Q: What does SevenNet-l3i5 (machine-learned potential) give for PtCu4 in R-3m (ε_biax = +1.5% in the (0001) plane)?
A: The average volume per atom is 13.2 Å3/atom.

Task: estimate the PET-OMat-S (machine-learned potential) result for V6SnSb in Pm-3 (ε_biax = +2% in the (110) plane).
Answer: average volume per atom 15.4 Å3/atom

Task: estimate the DFT-PBEsol result for ordered Zr0.75Ti0.25O2 in C222.
Answer: average volume per atom 13.5 Å3/atom

Task: estimate the DFT-PBE result for Ta2O5 in C2/m.
Answer: average volume per atom 18.6 Å3/atom
Measurements on Ta2O5 (Pmmm) find a volume of 12.73 Å³/atom (diffraction).

Task: estimate the PET-OMat-S (machine-learned potential) result for ZrTiSi2 in Pmn21 (-0.8% biaxial strain in the (010) plane).
Answer: average volume per atom 16.2 Å3/atom

Q: What does DFT-PBEsol give for CsLiSnN2 in P-4m2 (+1% biaxial strain in the (001) plane)?
A: The average volume per atom is 19.3 Å3/atom.

Task: estimate the DFT-PBE result for W3Ru in P2/m.
Answer: average volume per atom 15.6 Å3/atom

Task: estimate the PET-OMAD-S (machine-learned potential) result for K3ClBr2 in P-6m2 (P-6m2 order with 38% unlike pairs).
Answer: average volume per atom 33.6 Å3/atom

Task: estimate the PET-MAD-S 1.6 (machine-learned potential) result for elemental tin (Sn) in P63/mmc (ε_biax = +1.6% in the (11-20) plane).
Answer: average volume per atom 36.3 Å3/atom
Measurements on unstrained Sn (I41/amd) find a volume of 27.06 Å³/atom (298 K, diffraction).

Q: What does PBE+D3(BJ) give for zinc-blende CdS in F-43m?
A: The average volume per atom is 25.1 Å3/atom.
Experiment gives it a volume of 24.81 Å³/atom (diffraction).

Q: What does rigid-ion Morse (force field) give for BaCaZr2O6 in P4/mmm?
A: The average volume per atom is 14.4 Å3/atom.

Task: estimate the GFN1-xTB (tight binding) result for Al5PAs3Sb in Cm.
Answer: average volume per atom 22.2 Å3/atom

Task: estimate the DFT-PBEsol result for Mn2Co4GaSi in R-3m.
Answer: average volume per atom 10.9 Å3/atom

Q: What does DFT-PBEsol give for CsTlHfF6 in P3m1?
A: The average volume per atom is 18.2 Å3/atom.

Q: What does r²SCAN+D3(BJ) give for Sn2Se3Te in P3m1?
A: The average volume per atom is 26.9 Å3/atom.

Q: What does PBEsol+U give for cubic potassium trifluoromanganate?
A: The average volume per atom is 15.0 Å3/atom.
Measurements on KMnF3 (Pm-3m) find a volume of 14.70 Å³/atom (298 K, diffraction).

Task: estimate the revPBE result for NaCsSe in P4/nmm.
Answer: average volume per atom 43.7 Å3/atom
In experiments on it, the volume is 33.56 Å³/atom (diffraction).

Q: What does DFT (LDA) give for HfTi3AlN3 in P-3m1 (uniaxial strain ε = +1.2% along [0001])?
A: The average volume per atom is 11.5 Å3/atom.

Task: estimate the DFT (LDA) result for Au3AsS3 in R3c.
Answer: average volume per atom 19.4 Å3/atom

Task: estimate the MACE-MPA-0 (machine-learned potential) result for TaMoRuCo in Pmmm.
Answer: average volume per atom 14.6 Å3/atom

Task: estimate the DFT-PBE result for Sc2Al3BN6 in P3m1.
Answer: average volume per atom 11.2 Å3/atom

Q: What does DFT-PBEsol give for rubidium hexafluorotitanate(IV) (Rb2TiF6) in P-3m1?
A: The average volume per atom is 15.9 Å3/atom.

Task: estimate the DFT-PBE result for NaLiTa2O4 in P-3m1 (ε_biax = -0.8% in the (0001) plane).
Answer: average volume per atom 10.3 Å3/atom

Task: estimate the DFT-PBEsol result for nickel(II) niobate (NiNb2O6) in P-1.
Answer: average volume per atom 12.1 Å3/atom
Measurements on NiNb2O6 (Pbcn) find a volume of 11.16 Å³/atom (diffraction).

Task: estimate the PET-OMat-S (machine-learned potential) result for Cr4AlPbC2 in P-6m2.
Answer: average volume per atom 12.6 Å3/atom

Task: estimate the DFT-PBEsol result for Ge3SSe2 in P-3m1.
Answer: average volume per atom 20.7 Å3/atom

Q: What does optB88-vdW give for MoSeTe in R3m?
A: The average volume per atom is 23.6 Å3/atom.

Task: estimate the GFN1-xTB (tight binding) result for ordered GaP0.875As0.125 in F-43m (ε_biax = +1.5% in the (111) plane).
Answer: average volume per atom 23.2 Å3/atom

Task: estimate the DFT-PBE result for spinel iron thiochromite (ε_biax = -1% in the (001) plane) (remark: not the ground state).
Answer: average volume per atom 17.6 Å3/atom
In the lab, unstrained FeCr2S4 (Fd-3m) shows a volume of 17.83 Å³/atom (diffraction).

Task: estimate the DFT (LDA) result for InBiO2 in P63/mmc.
Answer: average volume per atom 18.6 Å3/atom

Task: estimate the DFT-PBEsol result for CdGeSTe in R3m.
Answer: average volume per atom 22.9 Å3/atom

Q: What does AM05 give for RuPt in P-6m2 (P = 6 GPa)?
A: The average volume per atom is 13.8 Å3/atom.